DFT results

| crystal | space group | method | remark | result | measured |
|---|---|---|---|---|---|
| LaRh | P63/mmc | PBEsol | - | atomic volume 23.9 Å³ per atom | - |
| Ta impurity in Cu at 580 °C and −0.3 GPa | - | VASP (PBE) | positive pressure is hydrostatic tension | binding energy of the solute–vacancy pair 0.0778 eV; Ω_rel of the solute 8.42 Å³; pre-exponential frequency factor 3.97 THz; log10 of the solute diffusion coefficient in cm²/s -12.53 | - |
| B in Si(001) under +1% strain exposed to As at Δμ_As = −0.47 eV | - | VASP (PBE) | - | clearing threshold in Δμ -0.856 eV; average surface stress f 1.73 N/m; margin to a phase boundary 0.39 eV; segregation energy E_seg 0.0108 eV | - |
| cesium hexafluoroniobate | R-3 | r2SCAN | - | atomic volume 18.1 Å³ per atom | volume 18.22 Å³/atom (diffraction) |
| SrPdAs | P63/mmc | r2SCAN | - | crystal density 6.28 g/cm³; energy relative to competing phases -48 meV/atom; crystal binding energy relative to isolated atoms 4.00 eV atom⁻¹; N(EF) 0.62 per eV per atom | - |